DFT results

## Ba$_2$LaAgF$_8$ [I4/mmm]
PBEsol results
lowest zone-center optical phonon frequency (negative if imaginary): 14.53 cm^-1
one-third of the trace of the high-frequency dielectric tensor: 2.597
direction-averaged n(0): 1.611
Δn (n$_e$ − n$_o$): -0.002

## LaH$_2$I [P$\bar{3}$m1]
DD-r2SCANH results
calculated band-gap energy: 3.7 eV

## CuZn2GaTe4 [I-42m], +1.6% biaxial strain in the (100) plane, other dimensions held
HSE06 results
remark: without LO-TO splitting
highest phonon wavenumber at q = 0 (without LO–TO splitting): 195 cm^-1

## Rb$_2$InBiBrCl$_5$ [P1]
CAM-B3LYP results
calculated band-gap energy: 5.7 eV

## NaTlS$_2$ [P$\bar{6}$m2]
SCAN+rVV10 results
volume per atom: 27 A^3/atom

## SrSiO3 [R-3]
LC-ωPBE+SOC results
volume per atom: 12 A^3/atom
expt.: SrSiO3 (C2/c): volume = 14.92 Å³/atom (293 K, diffraction)

## SnGeSi8C2 [Cm]
PBEsol results
compression modulus: 88 GPa

## Tl$_2$PdHgCl$_6$ [C2/m]
LDA results
S-wave velocity of the polycrystalline material: 1.220 km s⁻¹
θ$_D$ from the mean sound velocity: 141.6 K

## Ge$_3$C [R$\bar{3}$m], (0001) biaxial strain, ε = +2.4%
HSE06 results
calculated band-gap energy: 0.0 eV

## ordered In$_{0.8}$Al$_{0.2}$N [I$\bar{4}$m2]
PBEsol results
E$_{form}$: -0.2 eV/atom

## ordered RuAl$_{0.75}$In$_{2.25}$ [P1]
r2SCAN results
average nearest-neighbor distance around Al (CN = 2): 2.559 Å

## LiYTe2 [P4/mmm]
vdW-DF3-opt1 results
near-Fermi-level density of states (DOS, window half-width ≈ 0.2 eV): 0.222 states/eV per atom
mean Fermi velocity ⟨v$_F$⟩: 2.913 10⁵ m/s